Calculated properties

## SbSc (P6$_{3}$/mmc)
r2SCAN results
a-axis length: 4.162 angstrom
c: 6.955 angstrom
density: 5.307 g/cm^3
mean nearest-neighbour (NN) spacing: 2.966 angstrom

## PtRu$_{7}$ (Fmm2), -1% uniaxial strain along [010]
r2SCAN results
a-axis length: 5.445 angstrom
unit cell dimension b: 8.513 angstrom
c: 9.439 angstrom
density: 13.70 g/cm^3
mean nearest-neighbour (NN) spacing: 2.632 angstrom
shortest center-to-vertex distance in the Ru coordination polyhedron: 2.626 angstrom

## Ti2V4Pd3 (Fmm2)
r2SCAN results
a-axis length: 4.358 angstrom
unit cell dimension b: 13.06 angstrom
c: 9.219 angstrom
density: 7.830 g/cm^3
mean nearest-neighbour (NN) spacing: 2.573 angstrom
shortest center-to-vertex distance in the V coordination polyhedron: 2.503 angstrom

## NbPt$_{5}$Zn$_{2}$ (I4/mmm), -3% biaxial strain in the (001) plane
r2SCAN results
a-axis length: 3.847 angstrom
c: 15.82 angstrom
density: 17.01 g/cm^3
mean nearest-neighbour (NN) spacing: 2.683 angstrom
shortest center-to-vertex distance in the Zn coordination polyhedron: 2.670 angstrom
d$_{max}$ from Zn to its first coordination shell: 2.769 angstrom

## GaMg$_{4}$Pt$_{2}$Sn (P-6m2), +0.5% uniaxial strain along [1-100]
r2SCAN results
a-axis length: 4.504 angstrom
c: 8.531 angstrom
density: 7.518 g/cm^3
mean nearest-neighbour (NN) spacing: 2.677 angstrom
shortest center-to-vertex distance in the Pt coordination polyhedron: 2.591 angstrom
d$_{max}$ from Pt to its first coordination shell: 3.029 angstrom

## In$_{2}$O$_{6}$PbSn (R-3), at 6 GPa
HSE06 results
a-axis length: 5.489 angstrom
c: 17.17 angstrom
density: 7.242 g/cm^3
mean nearest-neighbour (NN) spacing: 2.118 angstrom
shortest center-to-vertex distance in the Pb coordination polyhedron: 2.507 angstrom
d$_{max}$ from Pb to its first coordination shell: 2.507 angstrom

## Al$_{4}$Ga$_{4}$Se$_{7}$Te (P3m1), -0.75% biaxial strain in the (0001) plane
r²SCAN+D3(BJ) results
a-axis length: 3.760 angstrom
c: 32.78 angstrom
density: 4.416 g/cm^3
mean nearest-neighbour (NN) spacing: 2.456 angstrom
shortest center-to-vertex distance in the Ga coordination polyhedron: 2.416 angstrom
d$_{max}$ from Ga to its first coordination shell: 2.581 angstrom

## orthorhombic tridymite (O$_{2}$Si) (C222$_{1}$), +2.4% biaxial strain in the (010) plane
HSE06 results
a-axis length: 5.165 angstrom
unit cell dimension b: 8.842 angstrom
c: 8.557 angstrom
density: 2.042 g/cm^3
mean nearest-neighbour (NN) spacing: 1.606 angstrom
shortest center-to-vertex distance in the Si coordination polyhedron: 1.603 angstrom
observed: O2Si (C2221): a = 5.034, b = 8.755, c = 8.212 Å (diffraction, on the paper's own axes); unstrained O2Si (α-tridymite, C2221): density = 2.26 g/cm³

## Ge$_{3}$Y$_{5}$ (P6$_{3}$/mcm), at 6 GPa
r2SCAN results
a-axis length: 8.331 angstrom
c: 6.235 angstrom
density: 5.870 g/cm^3
mean nearest-neighbour (NN) spacing: 2.898 angstrom
shortest center-to-vertex distance in the Ge coordination polyhedron: 2.865 angstrom
d$_{max}$ from Ge to its first coordination shell: 3.586 angstrom
observed: Ge3Y5 (Mn5Si3 type, P63/mcm) at ambient pressure: density = 5.57 g/cm³ (X-ray diffraction); Ge3Y5 (hexagonal, P63/mcm) at ambient pressure: a = 8.47, c = 6.35 Å

## FeMnPdRh (I-4m2), at 3 GPa
PBEsol results
a-axis length: 3.838 angstrom
c: 7.046 angstrom
density: 10.24 g/cm^3
mean nearest-neighbour (NN) spacing: 2.605 angstrom
shortest center-to-vertex distance in the Pd coordination polyhedron: 2.605 angstrom
d$_{max}$ from Pd to its first coordination shell: 2.714 angstrom

## Mg$_{2}$Pb$_{2}$SSe$_{3}$ (P4mm)
HSE06 results
a-axis length: 4.147 angstrom
c: 11.50 angstrom
density: 6.144 g/cm^3
mean nearest-neighbour (NN) spacing: 2.675 angstrom
shortest center-to-vertex distance in the Se coordination polyhedron: 2.627 angstrom
d$_{max}$ from Se to its first coordination shell: 3.367 angstrom

## Cu$_{4}$MoPt$_{5}$ (P4/mmm)
r2SCAN results
a-axis length: 2.765 angstrom
c: 18.10 angstrom
density: 15.90 g/cm^3
mean nearest-neighbour (NN) spacing: 2.650 angstrom
shortest center-to-vertex distance in the Mo coordination polyhedron: 2.739 angstrom
d$_{max}$ from Mo to its first coordination shell: 2.765 angstrom